Computed values

Q: What does DFT (r2SCAN) give for CuTi40C10N25 (space group C2/m) (no spin)?
A: The cell volume per atom is 10.3 A^3/atom.

Q: What does DFT (r2SCAN) give for Ta₂Au₆Al (space group C2/m)?
A: The cell volume per atom is 17.0 A^3/atom.

Task: estimate the r2SCAN+rVV10 result for TlSe-type thallium monosulfide.
Answer: cell volume per atom 25.8 A^3/atom
When TlS (I4/mcm) is measured, the volume is 25.76 Å³/atom (diffraction).

Task: estimate the DFT-PBEsol result for RbBi₃O₅ (space group Pc).
Answer: cell volume per atom 18.9 A^3/atom

Q: What does DFT (r2SCAN) give for Mg2SnO4 (space group P4122)?
A: The cell volume per atom is 11.5 A^3/atom.

Task: estimate the DFT (r2SCAN) result for CdTi₉S₁₆ (space group P3̄m1).
Answer: cell volume per atom 19.2 A^3/atom

Q: What does r2SCAN+rVV10 give for Na₁₇CaMg₁₈RhBi₁₇ (space group P4mm)?
A: The cell volume per atom is 28.0 A^3/atom.

Task: estimate the r2SCANh result for La₈Ti₇IrNb₇WO₄₈ (space group P1).
Answer: cell volume per atom 12.5 A^3/atom

Task: estimate the DFT (r2SCAN) result for orthorhombic disilver sulfate.
Answer: cell volume per atom 13.7 A^3/atom
When Ag2SO4 (Fddd) is measured, the volume is 13.40 Å³/atom (diffraction).

Q: What does DFT (r2SCAN) give for LiGaVO₄ (space group Imma)?
A: The cell volume per atom is 10.1 A^3/atom.

Q: What does DFT (r2SCAN) give for NaLuPt6Ag2B2 (space group P6/mmm)?
A: The cell volume per atom is 16.5 A^3/atom.

Task: estimate the HSEsol result for Pb₇HgAl₁₆Se₁₆S₁₆ (space group P2).
Answer: cell volume per atom 24.1 A^3/atom

Task: estimate the DFT (r2SCAN) result for BaSiN₂ (space group Cmce).
Answer: cell volume per atom 15.2 A^3/atom
When BaSiN2 (Cmce) is measured, the volume is 15.09 Å³/atom (150 K, diffraction).

Task: estimate the r2SCAN+U+rVV10 result for MnTa₂F₁₂ (space group R3̄).
Answer: cell volume per atom 13.5 A^3/atom

Task: estimate the r2SCAN+rVV10 result for chalcopyrite CdGeAs2 (space group I-42d).
Answer: cell volume per atom 24.9 A^3/atom

Task: estimate the r2SCAN+U result for Ni₂Al₂O₂(AsO₃)(AsO₄) (space group P1̄).
Answer: cell volume per atom 11.1 A^3/atom